Computed values

## ordered Zr0.25Ti0.75N (R-3m), +0.8% biaxial strain in the (0001) plane
PBEsol results
V/N: 10.0 Å³ per atom

## PbSiC2 (P-4m2)
PBE results
V/N: 14.1 Å³ per atom

## Zn3Sn2Se2Te3 (I4mm), at 2 GPa
PET-OMat-S (machine-learned potential) results
V/N: 24.9 Å³ per atom

## ordered AlP0.75As0.25 (Cm)
RPBE results
V/N: 22.1 Å³ per atom

## ordered Cd0.5Hg0.5Te (P3m1), -3% uniaxial strain along [11-20]
PET-OMAD-S (machine-learned potential) results
V/N: 34.1 Å³ per atom

## HfZrW2S8 (C2/m)
r²SCAN results
V/N: 20.4 Å³ per atom

## awaruite (FeNi3), +2% biaxial strain in the (001) plane
EAM (force field) results
V/N: 10.5 Å³ per atom
experimental value: unstrained FeNi3 (Pm-3m): volume = 11.14 Å³/atom (diffraction)

## LiBiSe3 (R-3c)
MACE-MPA-0 (machine-learned potential) results
remark: doubtful: it relaxed to a cell whose proportions differ from the given one's by over 8%
V/N: 26.0 Å³ per atom

## rutile SnO2 (P42/mnm), +2.4% biaxial strain in the (001) plane
PBEsol results
V/N: 12.6 Å³ per atom
experimental value: unstrained SnO2 (P42/mnm): volume = 11.91 Å³/atom (diffraction)

## Rb3AgMnO4 (C2/c)
PBE+U results
V/N: 21.5 Å³ per atom

## YSc2GaN4 (P4mm)
PBE results
V/N: 12.2 Å³ per atom

## In2GaP2Bi (P3m1), -1.5% biaxial strain in the (0001) plane
r²SCAN results
V/N: 27.0 Å³ per atom

## SrHgF3 (R3c)
PBEsol results
V/N: 18.8 Å³ per atom

## Pt (Fm-3m)
LDA results
V/N: 14.7 Å³ per atom
experimental value: volume = 15.08 Å³/atom (diffraction)

## Cr2Ni3B6 (Amm2)
PBE results
V/N: 8.0 Å³ per atom

## K3P (P63/mmc)
LDA results
V/N: 32.2 Å³ per atom

## Cs2NaAlCl6 (Fm-3m)
vdW-DF2 results
V/N: 28.8 Å³ per atom

## ordered InSe0.75S0.25 (P-6m2)
PET-OMat-S+D3(BJ) (machine-learned potential) results
V/N: 28.5 Å³ per atom

## AgInBi2 (Immm)
PBE results
V/N: 28.6 Å³ per atom

## CdMgZn2Te4 (Pmm2), +1.5% uniaxial strain along [010]
PBE results
V/N: 32.6 Å³ per atom

## HfMo2C2Si (P3m1)
MACE-MPA-0 (machine-learned potential) results
V/N: 12.9 Å³ per atom

## Mn2AlAs3 (P-6m2), at 3 GPa
PBEsol results
V/N: 15.9 Å³ per atom

## Hf2TaNi2Si3 (Cm)
PBEsol results
V/N: 14.4 Å³ per atom

## LaVO3 (Pnma), -1% biaxial strain in the (001) plane
PBE results
V/N: 12.1 Å³ per atom
experimental value: unstrained LaVO3 (Pnma): volume = 12.11 Å³/atom (diffraction)